The N_O defect (3-fold site) in baddeleyite-type hafnia (6.25% N substitution) was studied in PBE, where its net spin moment of the cell equals 1 μB and its largest spin moment on one atom equals 0.252 μB.
YScTa2O8 (space group #3) was studied in TPSS, where its formation energy equals -3.24 eV/atom.
Within PBEsol, a (001) film of Ag2In5 (thickness ≈ 7 Å, indexed as {210} in the underlying cubic cell, Al substituted for the outermost In) is found to have a mean distance to the nearest neighbour of 2.827 Å, a height between the outermost atoms of 5.263 Å and a distance from a replaced site to the nearest atom of the rest of the film of 2.785 Å.
CdHgSe2 (space group #156) was studied in r²SCAN+D4 (remark: doubtful: it includes the strain energy of another functional's geometry), where its formation energy equals -0.47 eV/atom.
Within PBEsol, the (100) surface of ZrO2 (space group P42/nmc) (7.2 Å film) is found to have an ionization energy of 6.08 eV.
In experiments on TaC (phase not stated), the mean surface energy is 1.29 J/m² (1373 K). Within WC, the rock-salt tantalum carbide(001) surface (film thickness 8.9 Å) (remark: doubtful: it includes the strain energy of another functional's geometry) is found to have a surface energy of 1.80 J/m2.
Within PW91, a (110) film of NiFe (thickness ≈ 9 Å, indexed as {100} in the underlying cubic cell, Ru substituted for the outermost Fe) is found to have a net magnetic moment of 1.45 μB/atom.
Within PBE+D3, the MgZnO2(10-10) surface (space group #166) (film thickness 5.3 Å) is found to have an electron affinity of 3.78 eV.
the CoNiSi4(11-20) surface (space group #166) (film thickness 7.5 Å) was studied in WC (remark: doubtful: it includes the strain energy of another functional's geometry), where its surface energy equals 1.79 J/m2.
the Ga6P3Sb2As(100) surface (space group #5) (film thickness 12.3 Å) was studied in r²SCAN, where its ionization energy equals 5.10 eV.
Within PBE, Ca2Mg3Si (space group #166) is found to have a lattice constant a of 5.934 Å and a lattice constant c of 14.71 Å.
Experiment gives BN (P63mc) a formation enthalpy of -263.2 kJ/mol, or -1.364 eV/atom (powder, 298.15 K, fluorine bomb calorimetry). w-boron nitride was studied in PBE, where its formation energy equals -1.19 eV/atom.
the HfZrN2(100) surface (space group #59) (film thickness 6.3 Å) was studied in PBEsol, where its mean distance to the nearest neighbour equals 2.127 Å, its distance between the film's outermost nuclei equals 4.648 Å and its shortest distance between two atoms equals 2.057 Å.
A (001) film of FeCoNi (~12 Å thick, indexed on the ordered crystal's axes) was studied in revPBE, where its density of states within about 0.2 eV of the Fermi level equals 0.903 states/eV per atom, its spin polarisation near the Fermi level equals -66.67 % and its largest spin moment on one atom equals 2.870 μB.
GeBiSbTe4 (space group R3m) was studied in r²SCAN+rVV10, where its mean electron effective mass equals 0.11 m_e.
In the lab, SnSSe (alloy, P-3m1) shows a band gap of 1.59 eV (nanostructure, diffuse reflectance). Within LAK, a sheet of SnSSe (space group #8) (2 monolayers) is found to have a calculated band gap of 1.41 eV.